HfS₄Sn (No. 156), phosphorus atom occupying a sulfur lattice site (site 3 of 4), sublattice concentration 1/16 by r2SCAN meta-GGA → net spin moment of the cell 1 μB, largest spin moment on one atom 0.263 μB
Al₉Co₂Eu (No. 191), neutral cobalt monovacancy, 24-atom supercell, referenced to the pure elements by SevenNet-l3i5 (machine-learned potential) → formation energy 2.09 eV
Ge₃N₈Si₃ (No. 5), neutral germanium monovacancy (site 1 of 2), 28-atom host supercell by GGA-PBE (remark: doubtful) → largest spin moment on one atom 0.471 μB
S₂Se₂VW, 2D sheet by GGA-PBEsol (remark: doubtful) → density of states within about 0.4 eV of the Fermi level 0.511 states/eV per atom
C₅Ge (No. 156) by SCAN → calculated band gap 1.29 eV
cubic Laves phase Fe₂Zr, neutral zirconium-on-iron antisite, supercell of 24 atoms, under zirconium-rich conditions by MACE-MPA-0 (machine-learned potential) → formation energy 1.23 eV
2H-I₂Pb, 2D sheet, 3 monolayers by CHGNet 0.3.0+D3(BJ) (machine-learned potential) → cleavage energy 0.19 J/m²
C₄Ge₃Sn (No. 6) by GGA-PBEsol → calculated gap between filled and empty levels 0.000 eV
B₆Mg₂W (No. 191), zinc atom occupying a magnesium lattice site, sublattice concentration 1/8 by GGA-PBEsol → substitution energy 1.26 eV
AsIRh, 2D sheet by DFT-LDA → calculated band gap 0.00 eV
N₅Sc₄Y (No. 12), neutral scandium monovacancy (site 2 of 2), 50-atom host supercell by GGA-PBE → calculated widest gap near the Fermi level 0.422 eV, calculated gap between filled and empty levels 0.000 eV
BaNiS₂ (100) (No. 129), 8.8 Å thin film by GGA-PBEsol (remark: doubtful: it includes the strain energy of another functional's geometry) → surface energy 0.74 J/m²
ZnSiN2 (R3m), Ge substituting for Si, 1 in 7 by GGA-PBEsol → substitution energy 1.86 eV
Ge₂Ni₃Zn₃ (No. 25), silicon atom occupying a germanium lattice site (site 1 of 2), 25% Si substitution by r2SCAN meta-GGA → density of states within about 0.4 eV of the Fermi level 0.389 states/eV per atom
InGaO3 (R-3), (0001) surface, 9.3 Å film by HSE06@PBE → ionization energy 7.53 eV
GeCr2SiSe6 (R3) by rVV10 → magnetic moment 0.60 μB per atom
CdZnO2 (P3m1), N substituting for O (site 2 of 8), 12.5% N by DFT-LDA (remark: doubtful) → net spin moment of the cell 0.220 μB, largest spin moment on one atom 0.038 μB
AgAlO2 (Pna21), (010) surface, 6.9 Å film by GGA-PBEsol → surface energy 1.43 J/m²
Sn2S3Se (Pmc21), sheet, 2 layers by PBE0@PBE (remark: doubtful) → electron affinity 4.72 eV
Ge₆Mn₆Y (No. 191) by GGA-PBE → density of states within about 0.4 eV of the Fermi level 0.533 states/eV per atom, spin polarisation near the Fermi level 4.54 %, largest spin moment on one atom 2.089 μB; vs measured: ordered moment = 1.98 μB (for Mn, 2 K, neutron diffraction)
CuGaSSe (010) (No. 9), 3.9 Å thin film by DFT-LDA → electron affinity 3.89 eV
AlAs₂In₂P (010) (No. 44), 18.7 Å thin film by BLYP → electron affinity 3.88 eV
B₄CoFeW₄ (No. 12) by GGA-PBE → density 14.31 g/cm³, mean distance to the nearest neighbour 2.105 Å, lattice constant a 7.796 Å, lattice constant b 4.578 Å, lattice constant c 6.359 Å, β of the conventional cell 114.0 °
LaO (Fm-3m) by DFT-LDA → density of states within about 0.2 eV of the Fermi level 0.497 states/eV per atom, mean Fermi velocity 7.039 10⁵ m/s
fluorite-type NiSi₂ (111), 9.3 Å thin film by GGA-PBEsol → work function 4.54 eV; vs measured: NiSi2 (Fm-3m): work function = 5.03 eV
clausthalite (PbSe), (001) slab, 12.4 Å thin film by HSE06@PBE → electron affinity 3.33 eV; vs measured: PbSe (Fm-3m): electron affinity = 4.2 eV
CdPtY (No. 107), neutral cadmium monovacancy, 27-atom supercell, referenced to the pure elements by PET-OMat-S (machine-learned potential) → formation energy 0.09 eV
BaBi₂CaF₂S₄, 2D sheet by GGA-PBE → electron affinity 4.42 eV
antifluorite BBe₂ (110), 9.7 Å thin film by GGA-PBE → surface energy 2.12 J/m²
As₂B₃Sb (No. 156), selenium atom occupying an arsenic lattice site (site 1 of 2), sublattice concentration 1/8 by GGA-PBEsol → calculated widest gap near the Fermi level 0.278 eV, calculated gap between filled and empty levels 0.000 eV
Bi₄SeTe₅ (No. 160) by PBE+D3(BJ) (remark: doubtful: the cell and its end members may not have kept one structure) → energy of mixing from Bi2Te3 and Bi2Se3 in the R-3m structure 9.106 meV/atom
C₂NbSi (112̄0) (No. 160), 9.6 Å thin film by GGA-PBE → surface energy 1.66 J/m²